Simulation summary

Crystal & Space group & System & Theory & Remark & Result & experiment \\
\hline
half-Heusler LiInSn & - & - & GGA-PBE & - & length of lattice vector a 6.778 Å & a = 6.676 Å (powder, diffraction) \\
CoMg3ZnO5 & Imm2, #44 & - & MACE-MPA-0 (machine-learned potential) & - & volume per atom 9.9 Å^3/atom & - \\
K2PbP3 & R-3m, #166 & - & WC & doubtful: it includes the strain energy of another functional's geometry & heat of formation 0.00 eV/atom & - \\
ordered Sn0.2Si0.8C & P3m1, #156 & Sb at the Si position (site 1 of 4), 1 in every 16 substituted & GFN1-xTB (tight binding) & - & calculated widest DOS gap near the Fermi level EF 1.675 eV; calculated energy separation between the highest filled and lowest empty states 0.000 eV & - \\
Mo2WAl & Imm2, #44 & - & r²SCAN & - & calculated band gap 0.00 eV & - \\
ordered Ta0.5Nb0.5As0.5P0.5 & Imm2, #44 & (010) slab, 5.1 Å thick layer & r²SCAN & - & average DOS within approximately ±0.2 eV of the Fermi level 0.836 states/eV per atom & - \\
ScLa2FeO6 & R-3, #148 & - & CHGNet 0.3.0 (machine-learned potential) & not the ground state & volume per atom 13.0 Å^3/atom & - \\
CdZn2S3 & P3m1, #156 & Cu at the Cd position, 1 in every 4 substituted & MACE-MPA-0 (machine-learned potential) & - & substitutional energy 0.86 eV & - \\